Computed values

## Ga2SeS [P-6m2]
PBE+D3(BJ) results
calculated band gap: 1.00 eV

## AlCu [Pm-3m], at 2 GPa
PBE results
calculated band gap: 0.00 eV
measured: AlCu (body-centered orthorhombic) at ambient pressure: band gap 0 eV (metallic, no gap)

## Ga4TeSe2S [Cm], +1.2% biaxial strain in the (001) plane
rev-vdW-DF2 results
calculated band gap: 0.47 eV

## CoS2SbTe2 [P-6m2, #187]
LDA results
calculated band gap: 0.00 eV

## Ag5F13Ti2 [C2/m, #12]
PBE results
calculated band gap: 2.00 eV

## zinc-blende CdTe [F-43m]
r2SCAN+rVV10 results
calculated band gap: 1.16 eV
measured: band gap 1.5 eV (bulk)

## alpha-germanium monoselenide
GW (G₀W₀@PBEsol) results
calculated band gap: 0.86 eV
measured: band gap 1.2 eV (optical)

## BiGeMgP [R3m, #160], at 2 GPa
PBE results
calculated band gap: 0.00 eV

## ordered Hf0.5Ti0.5O2 [R-3m, #166]
PBE results
calculated band gap: 1.56 eV
measured: Hf0.5Ti0.5O2 (orthorhombic, Pbcn): optical gap 3.42 eV (nanostructure, nanocrystalline sputtered film, allowed indirect transition, optical transmission)

## ordered Si0.0625Ge0.9375 [P3m1, #156]
PBE results
calculated band gap: 0.00 eV

## α-ditantalum carbide
AM05 results
calculated band gap: 0.00 eV
measured: band gap 0 eV (a metal, no gap)

## perovskite rubidium manganese trifluoride
HSE06 results
calculated band gap: 5.51 eV

## AgCuSn8 [C222]
r2SCAN results
calculated band gap: 0.00 eV

## ordered Mg0.5Cd0.5Te [P3m1, #156], +1.5% biaxial strain in the (0001) plane
r2SCAN results
calculated band gap: 1.81 eV

## ordered Sn0.1Ge0.6Si0.3 [Cm, #8]
HSE06@PBE results
calculated band gap: 0.69 eV

## HfPtS4 [P2/m, #10], +3% biaxial strain in the (100) plane
rVV10 results
calculated band gap: 0.44 eV

## ordered Sn0.125Si0.875 [R3m, #160]
rSCAN results
remark: doubtful: the gap is so narrow that the bands may be crossed or inverted
calculated band gap: 0.13 eV

## GaO3Y [R32, #155], R32 order with 57% unlike pairs
PBE0 results
calculated band gap: 4.92 eV

## matlockite-type BaFI
PBEsol+D3 results
calculated band gap: 4.01 eV

## Bi2MgO6Ti [R-3, #148]
HSE06 results
calculated band gap: 3.68 eV

## AgBeLiS2 [I-4m2, #119]
r2SCAN results
calculated band gap: 2.17 eV

## beta-AlGaO3, +3.6% biaxial strain in the (010) plane, other dimensions held
HSE06@PBE results
calculated band gap: 4.22 eV
measured: AlGaO3 (alloy, R-3c): band gap 6.45 eV (film, XPS energy-loss onset)

## AlGa2Sb3 [Imm2, #44]
PBEsol+D3(BJ) results
calculated band gap: 0.15 eV

## AuCuGe2 [P-3m1, #164]
WC results
calculated band gap: 0.00 eV